At the HSE06@PBE level, Li2HCl (space group R-3m) (+3% biaxial strain in the (0001) plane) shows a calculated Eg^dir of 4.984 eV.
At the DFT-HSE06 level, SiBi4Te7 (space group P-3m1) (at 2 GPa) shows a calculated Eg^dir of 0.713 eV.
At the r2SCAN50 level, InS (space group Pnnm) (+0.5% uniaxial strain along [001]) shows a calculated Eg^dir of 4.965 eV. Experimentally, unstrained InS (orthorhombic, Pnnm) has a smallest direct gap of 2.58 eV (single crystal, 10 K, optical absorption).
According to DFT-HSE06, Pb5 S2 Se1 Te2 (space group I4mm) has a calculated Eg^dir of 0.943 eV.
At the DFT-HSE06 level, Fe1 Nb1 Sb1 (space group P6_3mc) (in the HfFeSb lattice) shows a calculated Eg^dir of 0.369 eV.
According to evGW0@r2SCAN, Ge1 N8 Si2 Zr3 (space group Cm) (pressure: 10 GPa) has a calculated Eg^dir of 1.287 eV.
At the DFT-HSE06 level, Pb7 S1 Te6 (space group R-3m) (pressure: 8 GPa) shows a calculated Eg^dir of 0.686 eV.
According to HSE12, C13H6S12 (space group P-1) has a calculated Eg^dir of 2.439 eV and a hole effective mass mh* harmonically averaged over directions of 1.283 m_e.